PBE gives ordered Sn0.125Si0.875C (P3m1) (-3% uniaxial deformation along [11-20]) a volume per atom of 10.9 A^3/atom. SevenNet-0 (machine-learned potential) gives InGa2AlO6 (R3) ((0001)-plane biaxial strain: +2%) a volume per atom of 10.7 A^3/atom. PBEsol predicts that Rb2NbPAs (Immm) has a volume per atom of 31.1 A^3/atom. PBE gives cubic indium nitride ((001)-plane biaxial strain: -1.5%) a volume per atom of 15.9 A^3/atom. In experiments on unstrained InN (P63mc), the volume is 15.39 Å³/atom (diffraction). PBEsol predicts that ordered SnS0.5Se0.5 (R-3m) (R-3m-type order, 12% pairs of dissimilar atoms) has a volume per atom of 25.0 A^3/atom. PBEsol predicts that Mg3Cu5O8 (Pm) has a volume per atom of 11.4 A^3/atom. PET-OMAD-S (machine-learned potential) gives cubic perovskite KMgF3 (Pm-3m) (+1.2% biaxial strain in the (001) plane) a volume per atom of 12.9 A^3/atom. In the lab, unstrained KMgF3 (Pm-3m) shows a volume of 12.67 Å³/atom (diffraction). LDA gives wurtzite aluminum arsenide a volume per atom of 22.4 A^3/atom. Experimentally, AlAs (F-43m) has a volume of 22.67 Å³/atom (diffraction).